First-principles data

With DFT-PBEsol, we obtain for indium(III) telluride [P2₁/m] a calculated band gap of 0.0 eV. In experiments on In2Te3 (α, F-43m), the band gap is 1.1 eV (298 K). With hybrid DFT (HSE06), we obtain for Ga₂AlP₂Sb [Cm] (+2% (100) biaxial strain, out-of-plane dimension fixed) a calculated band gap of 1.4 eV. With DFT-PBEsol, we obtain for Sr2NF [R-3m] a calculated band gap of 1.6 eV. Calculations on Al₂Ru [I4/mmm] (uniaxial strain ε = -0.75% along [110]) with TASK yield a calculated band gap of 0.0 eV. As measured, unstrained Al2Ru (Fddd) has a band gap of 0.3 eV (polycrystal, 95% dense, Arrhenius fit of resistivity above 500 K).